Computed values

YPdP (P63/mmc) (+2% biaxial strain in the (0001) plane) was studied in HISS, where its strain energy equals 14.69 meV atom⁻¹ and its mean biaxial stress (tension positive) equals 6.085 GPa.
InAuMg (F-43m, #216) was studied in DFT (r2SCAN), where its formation energy equals -0.46 eV atom⁻¹.
Cd2Mg2SSe3 (Amm2) was studied in DFT (LDA), where its calculated E$_g$ equals 1.28 eV.
PtBa$_2$I (P2$_1$/m, #11) was studied in DFT (PBEsol), where its average volume per atom equals 34.9 Å³/atom.
Within DFT (r2SCAN), TaAlBa$_2$O$_6$ (P4/mmm, #123) (remark: without LO-TO splitting) is found to have an ω$_{max}$(Γ) of 707 1/cm.
B1 AlN was studied in PET-OMAD-S+D3(BJ) (machine-learned potential), where its average volume per atom equals 8.1 Å³/atom. Experimentally, AlN (P63mc) has a volume of 10.43 Å³/atom (diffraction).
CdSiN2 (I-42d) (-1.2% biaxial strain in the (001) plane) was studied in DFT (r2SCAN), where its static relative permittivity equals 10.6.
Cu$_2$Ni (I4/mmm, #139) (under uniaxial strain of -2.4% in the [110] direction) was studied in PET-OMAD-S (machine-learned potential), where its average volume per atom equals 10.9 Å³/atom.
Within r²SCAN+rVV10, RuCo$_2$Si$_2$ (I4/mmm, #139) (remark: doubtful: it includes the strain energy of another functional's geometry) is found to have a formation energy of -0.06 eV atom⁻¹.
ordered PbCdS$_{1.5}$Te$_{0.5}$ (R3m, #160) was studied in DFT (r2SCAN), where its average volume per atom equals 31.8 Å³/atom.
Ni$_3$Fe$_2$Mn (P4/mmm, #123) was studied in DFT (PBEsol), where its formation energy equals 0.08 eV atom⁻¹.
Within r²SCAN+D3(BJ), TiHf$_2$Se$_3$Te$_3$ (P3m1, #156) is found to have a lattice parameter along the a axis of 3.788 Å, a c of 19.47 Å, a mass density of 7.034 g/cm^3, a nearest-neighbor distance averaged over all atoms of 2.722 Å, a min. Hf–1NN distance of 2.650 Å and a distance from hafnium to the furthest atom in its first coordination sphere of 2.872 Å.
MgKRbH$_4$ (I4mm, #107) (at 15 gigapascals) was studied in PBEsol+D4, where its static relative permittivity equals 6.2.
orthorhombic W₂TiMoTe₈ (Pmm2) was studied in DFT (LDA), where its calculated E$_g$ equals 0.00 eV.
Na$_3$Cl$_2$Br (P-3m1, #164) was studied in SevenNet-0+D3(BJ) (machine-learned potential), where its average volume per atom equals 23.0 Å³/atom.
rhombohedral LiNO₃ (R3̄c, rhombohedral) was studied in HSEsol, where its calculated smallest direct gap equals 5.684 eV.
Within DFT (PBEsol), HfBaAs$_2$O$_8$ (C2/m, #12) is found to have a G$_{VRH}$ of 32.18 GPa, a Hill-averaged Young's modulus of 79.81 GPa, a Voigt-Reuss-Hill Poisson ratio ν$_{VRH}$ of 0.240, a polycrystalline longitudinal sound velocity of 4.252 km s⁻¹ and a S-wave velocity of the polycrystalline material of 2.487 km s⁻¹.
Sr$_2$CN$_2$ClBr (Cm, #8) was studied in optB88-vdW (remark: without LO-TO splitting), where its ω$_{max}$(Γ) equals 1952 1/cm.
Within rVV10, SnTe$_2$ (R-3m, #166) (remark: without LO-TO splitting) is found to have an ω$_{max}$(Γ) of 148 1/cm.
Within DFT (PBEsol), ordered Mg$_{0.4}$Cd$_{0.6}$S$_{0.2}$Se$_{0.8}$ (R3m, #160) (-0.75% isotropic strain within the (0001) plane) is found to have a calculated smallest direct gap of 0.999 eV.
Within DFT (r2SCAN), CdMg$_2$O$_3$ (P-3m1, #164) (at 2 gigapascals) (remark: without LO-TO splitting) is found to have an ω$_{max}$(Γ) of 611 1/cm.
YHfNi4Ga2 (P-6m2) was studied in DFT (PBEsol), where its average volume per atom equals 14.9 Å³/atom.
GaAlFe (Fdd2, #43) was studied in SevenNet-0 (machine-learned potential), where its G$_{VRH}$ equals 33.94 GPa, its Hill-averaged Young's modulus equals 93.31 GPa, its maximum phonon frequency at Γ (simulation cell) equals 327.5 1/cm, its enthalpy of mixing ΔH$_{mix}$ from the Fddd end members FeAl$_2$ and FeGa$_2$ equals -24.91 meV atom⁻¹, its Voigt-Reuss-Hill Poisson ratio ν$_{VRH}$ equals 0.375 and its polycrystalline longitudinal sound velocity equals 5.102 km s⁻¹.
Within DFT (PBEsol), CsAuSe2O8 (P-1) is found to have a lowest ω$_{opt}$(Γ) (< 0 if imaginary) of 42.80 1/cm, an average electronic part of the relative permittivity of 3.285 and a n$_∞$ (orientational average) of 1.813.